Computed values

When orthorhombic distrontium silicide in Pnma is calculated with PBEsol, the unit-cell parameter a is 7.970 Å, the cell length b is 5.092 Å, the c-axis length is 9.486 Å, the D_calc is 3.508 g/cm3, the average nearest-neighbour interatomic distance is 3.167 Å and the minimum distance between any two atoms is 3.135 Å. In experiments on it, a = 8.11, b = 5.15, c = 9.54 Å (diffraction, on the paper's own axes).

When a Sn atom occupying a Ge lattice site (SnGe) in orthorhombic iron gallium germanide (FeGaGe) in Fddd (25% Sn) is calculated with r2SCAN, the unit-cell parameter a is 4.934 Å, the cell length b is 8.658 Å, the c-axis length is 16.75 Å, the average distance from the dopant site to its 15 nearest neighbors is 2.972 Å and the relative change in volume per atom is 4.522 %.

When a Pb atom occupying an In lattice site (PbIn) in rhombohedral thallium copper indium chloride (TlCu2InCl6) in R-3 (1 in 4) is calculated with r2SCAN, the unit-cell parameter a is 6.725 Å, the c-axis length is 21.91 Å, the average distance from the dopant site to its 6 nearest neighbors is 2.885 Å and the relative change in volume per atom is 3.240 %.

We ran r2SCAN on Li substituting for K in KNaNb2O6 in Pm (1 in 4) and found that its unit-cell parameter a is 4.103 Å, its cell length b is 3.933 Å, its c-axis length is 7.869 Å, its average distance from the dopant site to its 12 nearest neighbors is 2.712 Å and its relative change in volume per atom is -0.262 %.

We ran r2SCAN on tetragonal yttrium manganese vanadium silicide (YMnVSi2) in I-4m2 (remark: doubtful) and found that its unit-cell parameter a is 3.959 Å and its c-axis length is 10.74 Å.

We ran r2SCAN on cubic Sc-Ag-Ga compound Sc2AgGa in Fm-3m and found that its unit-cell parameter a is 6.772 Å.

When α-Ga2O3 in R-3c is calculated with r2SCAN, the unit-cell parameter a is 4.998 Å, the c-axis length is 13.47 Å, the D_calc is 6.407 g/cm3, the average nearest-neighbour interatomic distance is 1.932 Å and the average nearest-neighbor distance around Ga (CN = 6) is 2.004 Å. As measured, it has a = 4.979, c = 13.429 Å (α (corundum type), 297 K, X-ray diffraction) and a density of 6.44 g/cm³ (alpha).

We ran r2SCAN on a Co atom occupying a Si lattice site (CoSi) (site 4 of 5) in trigonal carborundum in P3m1 (1 in 20) and found that its unit-cell parameter a is 3.082 Å, its c-axis length is 12.60 Å, its average distance from the dopant site to its 4 nearest neighbors is 1.927 Å and its relative change in volume per atom is 0.264 %.

We ran r2SCAN on a Ta atom occupying a Co lattice site (TaCo) in cubic manganese cobalt germanide (Mn2CoGe) in F-43m (1 in 8) and found that its unit-cell parameter a is 5.951 Å, its average distance from the dopant site to its 8 nearest neighbors is 2.704 Å and its relative change in volume per atom is 0.188 %.

We ran r2SCAN on a Ta atom occupying a Cr lattice site (TaCr) in C15 TiCr2 (1 in 16) and found that its unit-cell parameter a is 6.868 Å, its average distance from the dopant site to its 6 nearest neighbors is 2.524 Å and its relative change in volume per atom is 2.651 %.

We ran r2SCAN on In substituting for Sn (next to 4 S and 2 Te) in Sn3PtS6Te2 in Cm (1 in 12) and found that its unit-cell parameter a is 12.83 Å, its cell length b is 7.752 Å, its c-axis length is 7.401 Å, its average distance from the dopant site to its 6 nearest neighbors is 2.745 Å and its relative change in volume per atom is -0.375 %.

When a Ga atom occupying a Cd lattice site (GaCd) (site 1 of 7) in trigonal Cd7HgSe7Te in P3m1 (1 in 21) is calculated with r2SCAN, the unit-cell parameter a is 4.386 Å, the c-axis length is 28.50 Å, the average distance from the dopant site to its 4 nearest neighbors is 2.484 Å and the relative change in volume per atom is -0.148 %.